DFT results

At the r2SCAN level, La2PbTiO6 (R3) shows a volume of 15.5 Å³ per atom.

According to PBEsol, Cs₂UI₆ (Fm3̄m) has a volume of 45.0 Å³ per atom.

At the r2SCAN level, ordered Sr₀.₅Ca₀.₅ZrO₃ (I4̄2m) shows a volume of 13.6 Å³ per atom.

At the MACE-MPA-0 (machine-learned potential) level, TaV₂C (Cmcm) shows a volume of 12.0 Å³ per atom.

At the PBEsol level, WTa4C5 (R3m) shows a volume of 12.9 Å³ per atom.

At the PET-OMAD-S (machine-learned potential) level, Ta₃W₃Ti₂ (Immm) shows a volume of 16.5 Å³ per atom.

At the r2SCAN level, Ga₂Al₆N₆AsP (Cm) (+3% uniaxial strain along [100]) shows a volume of 13.2 Å³ per atom.

According to r²SCAN+D3(BJ), mercury(I) fluoride (Fm3̄m) has a volume of 17.4 Å³ per atom. As measured, HgF (I4/mmm) has a volume of 18.25 Å³/atom (diffraction).

According to HSE06+D3, C7H7ClO4 (P-1) (+3% biaxial strain in the (010) plane) has a volume of 10.7 Å³ per atom. Experimentally, unstrained C7H7ClO4 (P-1) has a volume of 10.36 Å³/atom (120 K, diffraction).

According to HSE06, Co₂Pt₂Ni₃Al₇ (P4/mmm) has a volume of 12.3 Å³ per atom.

At the r2SCAN level, Mo₂Ru₃ (P3m1) shows a volume of 14.4 Å³ per atom.

According to PBEsol, SrInAgSSe2 (Cmcm) has a volume of 23.0 Å³ per atom.

According to PBEsol, ScSb2 (P4/nmm) has a volume of 24.0 Å³ per atom.

At the PBEsol level, Cu₂CdHfSe₄ (I4̄2m) (-0.5% uniaxial strain along [001]) shows a volume of 23.7 Å³ per atom.

According to PBEsol, ScNiNS (P4/mmm) has a volume of 12.6 Å³ per atom.

At the r²SCAN+D3(BJ) level, C₁₀H₆Cl₂AuI₄N₂ (P1̄) (-1% biaxial strain in the (001) plane) shows a volume of 17.7 Å³ per atom.

At the r2SCAN level, Au3BiSe4 (I-42m) shows a volume of 27.7 Å³ per atom.

According to PBEsol, In₄NPSb₂ (R3m) (+3% biaxial strain in the (0001) plane) has a volume of 28.1 Å³ per atom.

According to LDA, InSH (Pm) has a volume of 20.6 Å³ per atom.

According to PET-MAD-S 1.6 (machine-learned potential), Cu₂CdGeSe₃Te (Cm) has a volume of 24.5 Å³ per atom.

At the PBEsol level, Fe₃Au₈ (C2/m) (no spin) shows a volume of 15.3 Å³ per atom.

According to MACE-MPA-0 (machine-learned potential), Ru₃Ir₄Co (Amm2) (-1.5% uniaxial strain along [100]) has a volume of 13.8 Å³ per atom.

According to HSE06, AgSbSeS (R3m) has a volume of 22.6 Å³ per atom.

At the PBEsol level, Cs2NiTeO6 (P-3m1) (at 8 GPa) shows a volume of 15.3 Å³ per atom.